DFT results

At the CHGNet 0.3.0 (machine-learned potential) level, ordered Sc0.8Al0.2N in I4/mmm, #139 (external pressure of 2.5 GPa) shows a volume of 10.8 Å³ per atom.
According to vdW-DF-C09, Zr2WTiSi4 in Pm, #6 (-2.4% [100] uniaxial strain) has a calculated Eg of 0.00 eV.
According to AM05, ordered Cd0.8Mg0.2Te in R3m, #160 has a conduction-band effective mass of 0.08 m_e.
At the optB88-vdW level, Sc2RuBiO6 in R3 shows an electronic density of states near the Fermi level (within about 0.2 eV) of 0.499 states/eV per atom, a near-EF spin polarization of -97.07 % and a maximum spin magnetic moment on a single atom of 0.767 μ_B.
At the PBEsol level, Ba2YAg3O6 in P4/mmm (remark: doubtful) shows an electronic density of states near the Fermi level (within about 0.4 eV) of 0.113 states/eV per atom.
According to PBEsol, rock-salt cerium monotelluride (biaxial ε∥ = -1.5%, (001) plane) has a total magnetic moment per atom of 0.39 μB/atom.
At the PET-MAD-S 1.6 (machine-learned potential) level, ordered W0.5Mo0.5N in P3m1, #156 (biaxial ε∥ = -3%, (0001) plane) shows a strain energy of 12.64 meV per atom and a half-trace of the in-plane stress tensor (compression negative) of -6.212 GPa.
According to optB88-vdW, ReSSe in R3m, #160 has an electronic density of states near the Fermi level (within about 0.2 eV) of 0.876 states/eV per atom and an average vF of 2.773 10⁵ m/s.
According to PBEsol, Al5P4Bi in I-4, #82 has a density ρ of 3.491 g/cm^3, a ⟨dNN⟩ of 2.404 Å, a lattice parameter a of 8.886 Å, a lattice constant c of 5.636 Å and an average distance from the Bi site to its 4 nearest neighbors of 2.675 Å.
According to GFN1-xTB (tight binding), pseudobrookite-type magnesium dititanate (biaxial ε∥ = +1.5%, (001) plane) has a strain energy of 3.693 meV per atom and a half-trace of the in-plane stress tensor (compression negative) of 3.862 GPa.
At the LDA level, titanium oxyfluoride in P4/mmm, #123 (external pressure of 3 GPa) shows a volume of 13.3 Å³ per atom.
At the PBEsol level, FePtPdNi in R3m, #160 (biaxial ε∥ = +1%, (10-10) plane) shows a lattice parameter a of 2.659 Å, a lattice constant c of 25.73 Å, a density ρ of 13.04 g/cm^3, a ⟨dNN⟩ of 2.541 Å, a minimum first-shell coordination distance d_min of Pt of 2.649 Å and a maximum first-shell Pt–neighbour separation r_max of 2.857 Å.
According to r2SCAN, BiSbNi2O6 in R3, #146 has a maximum spin magnetic moment on a single atom of 1.640 μ_B.
At the PBE level, K2CuFeH6 in P4/mmm shows a volume of 11.3 Å³ per atom.
According to PBEsol, Heusler MnRu2Si (biaxial ε∥ = +3%, (001) plane) has a density ρ of 9.161 g/cm^3, a ⟨dNN⟩ of 2.562 Å, a minimum first-shell coordination distance d_min of Si of 2.562 Å, a maximum first-shell Si–neighbour separation r_max of 2.562 Å and a lattice strain Δd/d0 of the (001) planes of -2.507 %.
At the PBEsol level, ordered MgS0.5Te0.5 in P3m1, #156 (biaxial ε∥ = +1%, (0001) plane) shows a lattice parameter a of 4.336 Å, a lattice constant c of 13.64 Å, a density ρ of 3.115 g/cm^3, a ⟨dNN⟩ of 2.556 Å, a minimum first-shell coordination distance d_min of Te of 2.717 Å and a maximum first-shell Te–neighbour separation r_max of 2.816 Å.
According to PET-MAD-S 1.6 (machine-learned potential), MgZn3Bi2S in P4/mmm has a heat of formation of 0.05 eV per atom.
According to HSE06@PBE, AsNbO4 in Pmn2_1, #31 (uniaxial [001] strain of +2.4%, laterally clamped) has a calculated lowest direct bandgap of 4.154 eV.
At the LDA level, TiTaNb2N4 in P3m1 (remark: doubtful: it includes the strain energy of another functional's geometry) shows a heat of formation of -1.63 eV per atom.
According to HSE06@PBE, ordered Mg0.375Zn0.625O in Pm, #6 (+2% [001] uniaxial strain) has a calculated lowest direct bandgap of 3.400 eV.
At the PBEsol level, theta-alumina shows a lowest optical phonon frequency at Γ (imaginary shown as negative) of 185.7 cm-1.
According to vdW-DF-C09, KLaZrNbO6 in F-43m (at 2.5 GPa) has a volume of 13.3 Å³ per atom.
At the r2SCAN+D3(BJ) level, ordered Ca0.5Sr0.5SnO3 in P4/mmm, #123 shows a calculated lowest direct bandgap of 3.363 eV.
According to PBEsol, LuNiC2 in Amm2 has an electronic density of states near the Fermi level (within about 0.2 eV) of 0.275 states/eV per atom, an average vF of 3.904 10⁵ m/s, a directionally averaged bare plasma frequency of 3.297 eV and a bulk resistivity × MFP, directional mean of 20.45 10⁻¹⁶ Ω m².
According to GFN1-xTB (tight binding), ordered Sn0.25Si0.75 in P3m1, #156 has a shear modulus (VRH average) of 30.97 GPa, a polycrystalline Young's modulus (Hill) of 81.52 GPa, an elastic modulus C11 of 116.4 GPa, an elastic modulus C12 of 51.39 GPa, an elastic modulus C13 of 45.33 GPa and an elastic modulus C33 of 151.4 GPa.
At the PW91 level, CuAu-ordered In0.5Ga0.5Sb shows a volume of 32.8 Å³ per atom.
According to SevenNet-0 (machine-learned potential), a free-standing 2D crystal of hafnium disulfide (under an in-plane biaxial strain of +2.25%) (remark: without LO-TO splitting) has a maximum zone-center phonon frequency (no LO-TO splitting) of 313 cm-1.
According to PBEsol, TaVO5 in Pmn2_1, #31 has a density ρ of 5.735 g/cm^3, a ⟨dNN⟩ of 1.793 Å, a lattice parameter a of 3.736 Å, a lattice constant b of 3.896 Å, a lattice constant c of 12.41 Å and an average distance from the V site to its 6 nearest neighbors of 1.931 Å.
At the PBEsol level, TlVO3 in Pbcm shows a lattice parameter a of 5.170 Å, a lattice constant b of 10.95 Å, a lattice constant c of 5.760 Å, a density ρ of 6.177 g/cm^3 and a ⟨dNN⟩ of 1.906 Å. In the lab, it shows a = 5.16, b = 11.22, c = 5.73 Å (X-ray diffraction, on the paper's own axes) and a density of 6.09 g/cm³ (290 K).
According to PBEsol, 24R-SiC in R3m (-1.5% biaxial strain in the (0001) plane) has a strain energy of 9.025 meV per atom and a half-trace of the in-plane stress tensor (compression negative) of -9.497 GPa.
According to GW (G0W0 from PBE), ordered CuIn0.5Ga0.5O2 in P-3m1, #164 has a calculated Eg of 1.48 eV.
At the PBE level, bismuth selenochloride in Pnma, #62 (external pressure of 1.5 GPa) shows a maximum first-shell Bi–neighbour separation r_max of 2.927 Å and a ΔV/V0 of -11.47 %.